Within HSE06, tetragonal ZnCuLiGeS₄ (space group I4̄) is found to have an atomic volume of 19.3 A^3/atom. Within r2SCAN+U, orthorhombic TiCuLaBaO₆ (space group Pma2) is found to have an atomic volume of 12.3 A^3/atom. Within r2SCAN, Ba2ZnSF4 (space group Amm2) is found to have an atomic volume of 18.0 A^3/atom. Within r2SCAN+U, MnMo2O4 (space group Fd-3m) is found to have an atomic volume of 12.5 A^3/atom. monoclinic V₂OF₈ (space group Cc) was studied in r2SCAN+U+rVV10, where its atomic volume equals 12.1 A^3/atom. Within r2SCAN+rVV10, CsBa2Ta3O10 (space group P4/mmm) is found to have an atomic volume of 15.4 A^3/atom. rhombohedral WZrC₂ (space group R3̄m) was studied in r2SCAN, where its atomic volume equals 11.5 A^3/atom. triclinic ReZn₁₆P₇N₂₄ (space group P1) (nonmagnetic calculation) was studied in r2SCANh, where its atomic volume equals 10.7 A^3/atom. Within r2SCAN, orthorhombic SnSe₂ (space group Pnma) is found to have an atomic volume of 27.3 A^3/atom. Measurements on SnSe2 (P-3m1) find a volume of 25.73 Å³/atom (diffraction). Within r2SCAN, orthorhombic Al₃K₃Cs₆H₄F₁₄ (space group Immm) is found to have an atomic volume of 17.4 A^3/atom. trigonal LaC₃O (space group P3̄m1) was studied in r2SCAN+rVV10, where its atomic volume equals 12.6 A^3/atom. Within r2SCAN, orthorhombic MgSiO₃ (space group Pbcn) is found to have an atomic volume of 10.8 A^3/atom. Experiment gives it a volume of 11.19 Å³/atom (diffraction). smithsonite (ZnCO₃) was studied in r2SCAN+rVV10, where its atomic volume equals 9.2 A^3/atom. In the lab, ZnCO3 (R-3c) shows a volume of 9.39 Å³/atom (diffraction). Be2TeSe (space group Pmc21) was studied in r2SCAN+rVV10, where its atomic volume equals 19.7 A^3/atom. Within HSE06, monoclinic ZrInAgF₈ (space group Cc) is found to have an atomic volume of 14.1 A^3/atom. Within r2SCAN, BaAuSb (space group P63/mmc) is found to have an atomic volume of 31.3 A^3/atom. In experiments on it, the volume is 30.23 Å³/atom (diffraction). tetragonal AuRbO (space group I4/mmm) was studied in r2SCAN, where its atomic volume equals 24.1 A^3/atom. orthorhombic SnScS₂Br (space group Pnma) was studied in r2SCAN+rVV10, where its atomic volume equals 24.5 A^3/atom. Within r2SCAN, monoclinic Co₂FeGe₄ (space group C2/m) is found to have an atomic volume of 14.5 A^3/atom. rhombohedral Th₃CeO₈ (space group R3̄m) was studied in r2SCAN, where its atomic volume equals 14.3 A^3/atom. Within r2SCAN+rVV10, merenskyite (PdTe₂) is found to have an atomic volume of 24.5 A^3/atom. Experimentally, it has a volume of 23.90 Å³/atom (113 K, diffraction). Within rev-vdW-DF2, monoclinic Pt₂Br₃F₅ (space group P2/c) is found to have an atomic volume of 18.8 A^3/atom. rhombohedral ThPd₇Ca₈F₄₈ (space group R3̄) was studied in r2SCAN, where its atomic volume equals 14.7 A^3/atom. CuAu-ordered AlCuSe₂ was studied in r2SCAN+rVV10, where its atomic volume equals 21.3 A^3/atom. As measured, AlCuSe2 (I-42d) has a volume of 21.54 Å³/atom (diffraction).